## In3Ga4As7 (space group R3m)
PET-OMat-S+D3(BJ) (machine-learned potential) results
average volume per atom: 25.4 Å^3/atom

## cubic AlRhRuHf (space group F-43m, No. 216)
LAK results
average volume per atom: 15.6 Å^3/atom

## rhombohedral ordered In0.2Ga0.8P0.4Sb0.6 (space group R3m, No. 160), under 2 GPa pressure
LDA results
average volume per atom: 25.1 Å^3/atom

## orthorhombic NbHfGe2 (space group Imm2, No. 44)
r²SCAN results
average volume per atom: 19.3 Å^3/atom

## cubic Al6CuAg (space group Fm-3m, No. 225)
SCAN results
average volume per atom: 15.5 Å^3/atom

## hexagonal LuNaO2 (space group P6_3/mmc, No. 194), ε_[1-100] = -2%, uniaxial
r²SCAN results
average volume per atom: 13.1 Å^3/atom

## kesterite CZTSe (space group I-4, No. 82), (001) plane strained biaxially by +2%
PBEsol results
average volume per atom: 23.0 Å^3/atom
experimental value: unstrained Cu2ZnSnSe4 (I-42m): volume = 22.93 Å³/atom (diffraction)

## Pb2ZnSnS4 (space group Pmm2)
PET-MAD-S 1.6 (machine-learned potential) results
average volume per atom: 24.2 Å^3/atom

## orthorhombic RhW (space group Pmma, No. 51)
r²SCAN+SOC results
average volume per atom: 14.6 Å^3/atom

## AlTe (space group Fm-3m), -0.75% uniaxial strain along [001]
r²SCAN results
average volume per atom: 24.8 Å^3/atom

## Na4AuIBrCl (space group P2/m), -0.8% uniaxial strain along [001]
LDA results
average volume per atom: 24.6 Å^3/atom

## cubic HfK2TeO6 (space group Fm-3m, No. 225)
SevenNet-0 (machine-learned potential) results
average volume per atom: 13.2 Å^3/atom

## rhombohedral barium titanium sulfide (space group R-3c, No. 167)
HSE06 results
average volume per atom: 22.1 Å^3/atom
experimental value: BaTiS3 (P63/mmc): volume = 22.92 Å³/atom (diffraction)

## orthorhombic Rb2PN5 (space group Fmmm, No. 69)
PBEsol results
average volume per atom: 19.6 Å^3/atom

## KRbCdFCl3 (space group Imm2)
r²SCAN+D3(BJ) results
average volume per atom: 26.3 Å^3/atom

## hexagonal ordered Ba0.5Sr0.5 (space group P6_3/mmc, No. 194)
r²SCAN results
average volume per atom: 60.9 Å^3/atom

## monoclinic Ga3InN3As (space group Cm, No. 8)
r²SCAN+D3(BJ) results
average volume per atom: 14.5 Å^3/atom

## monoclinic InCdTi10 (space group C2/m, No. 12), ε_[100] = -1%, uniaxial
PET-OMAD-S (machine-learned potential) results
remark: doubtful: it relaxed to a cell whose proportions differ from the given one's by over 8%
average volume per atom: 17.1 Å^3/atom

## monoclinic BiRbCl3F (space group Cm, No. 8)
r²SCAN results
average volume per atom: 30.6 Å^3/atom

## Ga5NAs4 (space group I-4m2)
r²SCAN results
average volume per atom: 20.0 Å^3/atom

## Mn2Cd2SSe3 (space group R3m)
PBEsol results
remark: not the ground state
average volume per atom: 19.8 Å^3/atom

## trigonal ordered Cd0.25Hg0.25Zn0.5Se (space group P3m1, No. 156), under 4 GPa pressure
HSE06 results
average volume per atom: 24.5 Å^3/atom

## tetragonal CoRuZrP2 (space group I-4m2, No. 119)
PET-OMat-S (machine-learned potential) results
average volume per atom: 13.8 Å^3/atom

## In3Ga4P6As (space group R3m)
r²SCAN results
average volume per atom: 22.9 Å^3/atom